1. Bi2MnTe4 (manganese bismuth telluride) (R-3m): DFT (LDA) unit cell dimension a 4.228 Å, c-axis length 39.828 Å; vs lab value: a = 4.334, c = 40.91 Å (diffraction)
2. Gd4GaSbS9 (Aea2): revPBE+D3 spin magnetic moment μS on the gadolinium atom 6.88 μ_B
3. tetragonal bismuth oxyiodide, on the r2SCAN+rVV10 structure: r2SCANh calculated bandgap energy 2.44 eV; vs lab value: band gap = 1.78 eV (p-type)
4. BaNd2Ti3O10 (P21/m): revPBE+D3 formation energy from the elements -3.19 eV/atom
5. Th3P4-type La3Se4: revPBE unit cell dimension a 9.165 Å; vs lab value: a = 9.048 Å (Th3P4 type)
6. delta-AuSn: PBE+D3 formation energy from the elements -0.16 eV/atom; vs lab value: formation enthalpy = -30.5 kJ/mol (at 273 K, by metal solution calorimetry)
7. BaFe2Se3 (Pnma): hybrid DFT (HSE06) (remark: in its own antiferromagnetic order) total magnetic moment per atom 0.00 Bohr magnetons per atom
8. black orthorhombic cesium lead iodide: r2SCAN+rVV10 atomisation energy per atom 2.82 eV/atom
9. tetragonal scheelite bismuth vanadate (I41/a): PBE0 calculated smallest valence-to-conduction band separation at the same k-point 4.21 eV
10. BiPS4 (bismuth thiophosphate) (Ibca): r2SCAN+rVV10 calculated bandgap energy 1.78 eV
11. rhombohedral titanium trifluoride (R-3c): vdW-DF-cx calculated bandgap energy 0.00 eV
12. Ba3P3O10Cl (Pca21): revTPSS mean atomic volume 16.8 A^3/atom; vs lab value: volume = 16.64 Å³/atom (293 K, diffraction)
13. CsGdZnTe3 (Cmcm), on the r2SCAN+rVV10 structure: PBE0 calculated bandgap energy 2.76 eV; vs lab value: band gap = 2.12 eV (orthorhombic, approximate)
14. V5Ge3 (I4/mcm): HSEsol formation energy from the elements -0.56 eV/atom; vs lab value: formation enthalpy = -0.4299 eV/atom (tetragonal, 298 K)
15. CoSn-type RhPb: AM05 unit cell dimension a 5.654 Å, c-axis length 4.451 Å; vs lab value: a = 5.678, c = 4.428 Å (diffraction)
16. MnWO4 (P2/c): DFT (LDA) unit cell dimension a 4.613 Å, lattice parameter b 5.601 Å, c-axis length 4.921 Å, crystallographic angle β 90.83 degrees; vs lab value: a = 4.83, b = 5.76, c = 4.994 Å (X-ray diffraction, on the paper's own axes)
17. monoclinic lanthanum dititanate, on the r2SCAN structure: hybrid DFT (HSE06) calculated smallest valence-to-conduction band separation at the same k-point 4.50 eV; vs lab value: band gap = 3.8 eV (monoclinic perovskite)
18. Y2C electride (R-3m): SCAN total magnetic moment per atom 0.11 Bohr magnetons per atom
19. Na2O (Fm-3m): revPBE+D3 mean atomic volume 13.7 A^3/atom; vs lab value: volume = 14.25 Å³/atom (diffraction)
20. FeOCl (iron oxychloride) (Pmmn): vdW-DF-cx formation energy from the elements -1.14 eV/atom; vs lab value: formation enthalpy = -411 kJ/mol (powder, 298.15 K, HCl solution calorimetry)
21. ilmenite iron(II) titanate: HSEsol G_iso 70.2 GPa, E_iso 189 GPa, orientation-averaged Poisson's ratio 0.343, C11 340 GPa, C12 184 GPa, C13 130 GPa
22. Hg7InS6Cl5 (P-1): r2SCANh mean atomic volume 26.1 A^3/atom; vs lab value: volume = 25.02 Å³/atom (293 K, diffraction)
23. Eu2ZnGe2OS6 (P-421m): r2SCAN+D3 mean atomic volume 22.1 A^3/atom
24. CsMnBr3 (cesium manganese bromide) (P63/mmc): r2SCANh C33 41.7 GPa, C44 2.4 GPa, C66 9.2 GPa; vs lab value: C33 = 39.3 GPa (single crystal, 298 K, ultrasonic phase comparison), C44 = 2.9 GPa (single crystal, 298 K, ultrasonic phase comparison)